Computed values

* tetragonal Ge1 Si5 (I4̄m2, tetragonal): QSGW QSGW direct band gap 1.48 eV
* rhombohedral La2 Na1 Y1 (R3̄m, rhombohedral): DFT-r2SCAN maximum atomic magnetic moment μ_max 0.18 μ_B, J_s 0.00 T, magnitude of the spin polarization at the Fermi level 0.00 %, energy gain of the FM state over the most stable alternative spin configuration -48.5 meV per magnetic atom
* triclinic Cu1 Mn1 O3 (P1̄, triclinic): r2SCAN+U heat of formation -1.42 eV atom⁻¹
* rhombohedral Bi1 O6 Pb1 Y1 Zr1 (R3, rhombohedral): r2SCAN+rVV10 crystal density 7.68 g/cm3, energy above the lowest-energy combination of other phases 65 meV atom⁻¹, E_coh per atom 5.95 eV atom⁻¹
* monoclinic Sc1 Se4 Te1 (C2/m, monoclinic): vdW-DF3-opt2 mean atomic volume 25.6 Å3/atom
* monoclinic Ge1 Hg2 Se4 (Pc, monoclinic), (1 1 0) facet: r2SCAN+rVV10 surface energy σ 0.41 J/m2
* rhombohedral P3 Se10 Tb12 (R3̄m, rhombohedral): DFT-r2SCAN mean atomic volume 24.9 Å3/atom
* triclinic Sr₂RuC₁₈H₁₈Br₆ (P1̄, triclinic): r2SCAN+rVV10 computed bandgap 1.75 eV
* cubic ordered Mg₀.₇₅Hg₀.₂₅ (Pm3̄m, cubic): DFT-r2SCAN mean atomic volume 20.6 Å3/atom [observed: Mg0.75Hg0.25 (R32): volume 21.68 Å³/atom (diffraction)]
* cubic Sb2 Se6 Zn3 (I4̄3m, cubic), temperature: 900, bands: hse06, carriers: electrons, doping: 19: AMSET without the carriers' screening of phonons (r2SCAN's bands fitted to HSE06's, with spin-orbit coupling) μ_e (AMSET, 900 K) 5 cm² V⁻¹ s⁻¹, AMSET electron mobility along the second-best axis at 900 K 5 cm² V⁻¹ s⁻¹, relative contribution of polar optical phonons to electron scattering in the pure crystal at 900 K 97 %, polar optical phonon scattering rate of electrons in the pure crystal at 900 K 282.2 per ps, electron mobility at n = 10¹⁹ cm⁻³ and 900 K (AMSET) 4 cm² V⁻¹ s⁻¹, electrical conductivity at an electron concentration of 10¹⁹ cm⁻³ and 900 K (AMSET) 6 S/cm
* cubic GeP (germanium phosphide) (Fm3̄m, cubic): DFT-r2SCAN net magnetic moment μ 0.00 μB/atom
* Rb6Sn2O7 (P21): DFT-r2SCAN incompressibility 30 GPa
* tetragonal As2 Be1 Si1 (P4̄m2, tetragonal), temperature: 300: DFT-r2SCAN highest principal lattice thermal conductivity (LTC) at 300 K from an r2SCAN phonon BTE calculation 173.28 W/(m K), lattice contribution to the thermal conductivity at 300 K (directional average, single isotope per element, r2SCAN + BTE) 159.97 W/(m K), Γ_4ph/Γ_total of heat-carrying phonons at 300 K (r2SCAN, BTE) 16.9 %, thermal-conductivity-weighted median phonon mean free path at 300 K from r2SCAN BTE calculations 366.0 nm, aa component of the lattice thermal conductivity tensor at 300 K (BTE with r2SCAN force constants) 173.28 W/(m K), lattice contribution to the thermal conductivity along b at 300 K (Boltzmann transport, r2SCAN meta-GGA) 173.28 W/(m K)
* GeClF2 (I4/mcm): r2SCAN+rVV10 shear modulus G 32 GPa, Young's modulus E 76 GPa
* gamma-Ca2SiO4 (Pnma): DFT-r2SCAN computed bandgap 4.80 eV
* rhombohedral Ag1 Na1 O8 Sc2 Zn4 (R3̄m, rhombohedral): DFT-PBEsol crystal density 5.20 g/cm3, energy above the lowest-energy combination of other phases 10 meV atom⁻¹